Simulation summary

Calculations on stishovite (silicon(IV) oxide) (P4₂/mnm) (ε_[110] = -1.2%, uniaxial) with DFT-r2SCAN yield a static dielectric constant ε0 of 10. Measurements on unstrained SiO2 (amorphous, quartz glass) find a static permittivity of 3.8.

With DFT-PBE, we obtain for wurtzite aluminium nitride (P6₃mc) (ε_biax = +3% in the (0001) plane) a computed band gap of 3.9 eV. When unstrained AlN (P63mc) is measured, the band gap is 6.19 eV (7 K).

With RPBE, we obtain for CoPdGe₂Si₂ (R3̄m) a volume of 16 A^3/atom.

With DFT-PBEsol, we obtain for intermetallic Ti₃Al₅ (Pmmm) a computed band gap of 0.0 eV.